Computed values

compound & symmetry & system & experimental value & functional & result \\
\hline
tetragonal Ba2S3 & No. 109 & - & - & r²SCAN+rVV10 & elastic shear modulus 18 GPa; E 46 GPa \\
orthorhombic calcium scandate (CaSc2O4) & No. 62 & compare: mixture & volume = 11.80 Å³/atom (diffraction) & DFT-PBEsol & PBEsol equilibrium volume 11.54 Å^3/atom; PBEsol formation enthalpy ΔHf at 0 K -3.487 eV/atom \\